Task: estimate the SevenNet-0+D3(BJ) (machine-learned potential) result for cassiterite (SnO₂).
Answer: atomic volume 12.4 Å^3/atom
When it is measured, the volume is 11.91 Å³/atom (diffraction).

Task: estimate the r2SCAN result for Mg₂Ga₂AlVS₆Se₂ (No. 8).
Answer: atomic volume 23.1 Å^3/atom

Q: What does r2SCAN give for RhPt3 (Pm-3m)?
A: The atomic volume is 14.9 Å^3/atom.

Task: estimate the r2SCAN result for Ca2MgNi2 (Immm).
Answer: atomic volume 20.9 Å^3/atom

Q: What does PET-OMAD-S (machine-learned potential) give for CaPdZn₂Ge (No. 44)?
A: The atomic volume is 18.0 Å^3/atom.

Q: What does PET-MAD-S 1.6+D3(BJ) (machine-learned potential) give for CdHg₂S₃ (No. 9)?
A: The atomic volume is 25.5 Å^3/atom.

Q: What does r2SCAN give for Ba₂Mg₂ScBi₄ (No. 12)?
A: The atomic volume is 33.1 Å^3/atom.

Task: estimate the PET-MAD-S 1.6 (machine-learned potential) result for Ga₂Se₅ (No. 87).
Answer: atomic volume 25.3 Å^3/atom

Task: estimate the HSE06 result for YTaN₂O (No. 26).
Answer: atomic volume 13.0 Å^3/atom

Task: estimate the MACE-MPA-0 (machine-learned potential) result for Ti₄AlC₂O (No. 38).
Answer: atomic volume 11.9 Å^3/atom

Q: What does r2SCAN give for NaCuAgPS4 (I-4)?
A: The atomic volume is 20.6 Å^3/atom.

Task: estimate the PET-MAD-S 1.6 (machine-learned potential) result for Cs2RbIn9 (I-4m2).
Answer: atomic volume 34.9 Å^3/atom

Task: estimate the MACE-MPA-0 (machine-learned potential) result for Ba₂Cu₃BiO₆ (No. 123).
Answer: atomic volume 15.9 Å^3/atom

Task: estimate the HSE12 result for Nb₂Ni₃ (No. 12).
Answer: atomic volume 13.3 Å^3/atom

Q: What does PBEsol give for Hf3ZrC4 (P4/mmm)?
A: The atomic volume is 12.3 Å^3/atom.

Q: What does HSE06 give for Nb₂Sn₃Pb (No. 43)?
A: The atomic volume is 22.6 Å^3/atom.

Task: estimate the r2SCAN result for YZr₃Cu₂ (No. 99).
Answer: atomic volume 20.4 Å^3/atom

Q: What does HSEsol give for Rb₂PdSe₂ (No. 71)?
A: The atomic volume is 28.5 Å^3/atom.

Q: What does PBEsol give for RbNaCdO2 (C2/c)?
A: The atomic volume is 17.8 Å^3/atom.

Task: estimate the r2SCAN result for Zn₅CdB₂P₂O₁₄ (No. 1).
Answer: atomic volume 11.3 Å^3/atom

Q: What does PBEsol give for cubic CdS (No. 216)?
A: The atomic volume is 24.8 Å^3/atom.
Experiment gives CdS (F-43m) a volume of 24.81 Å³/atom (diffraction).

Task: estimate the PBEsol result for ordered Hf₀.₇₅Ti₀.₂₅Au (No. 42).
Answer: atomic volume 18.3 Å^3/atom

Task: estimate the r2SCAN result for Ca₃MnGa₃Ge₂ (No. 189).
Answer: atomic volume 20.7 Å^3/atom

Q: What does r²SCAN+rVV10 give for ScPt₅Si (No. 123)?
A: The atomic volume is 15.5 Å^3/atom.

Q: What does PBEsol give for Ru2Pd2SbAs (P-4m2)?
A: The atomic volume is 16.9 Å^3/atom.

Q: What does PET-OMat-S (machine-learned potential) give for V₆CoRh (No. 200)?
A: The atomic volume is 13.1 Å^3/atom.

Q: What does r2SCAN give for La₂PdNiCu (No. 11)?
A: The atomic volume is 21.8 Å^3/atom.

Q: What does PBEsol give for NdIrP (No. 109)?
A: The atomic volume is 19.0 Å^3/atom.

Task: estimate the r2SCAN result for InGa₅Bi₆ (No. 12).
Answer: atomic volume 26.5 Å^3/atom

Task: estimate the MACE-MPA-0 (machine-learned potential) result for AgCo₄MnTe₅Se₃ (No. 8).
Answer: atomic volume 21.4 Å^3/atom

Q: What does WC give for AgIn₅Se₈ (No. 111)?
A: The atomic volume is 27.8 Å^3/atom.
Experiment gives AgIn5Se8 (P-42m) a volume of 27.86 Å³/atom (diffraction).

Q: What does r2SCAN give for NbCrB₈ (No. 12)?
A: The atomic volume is 8.3 Å^3/atom.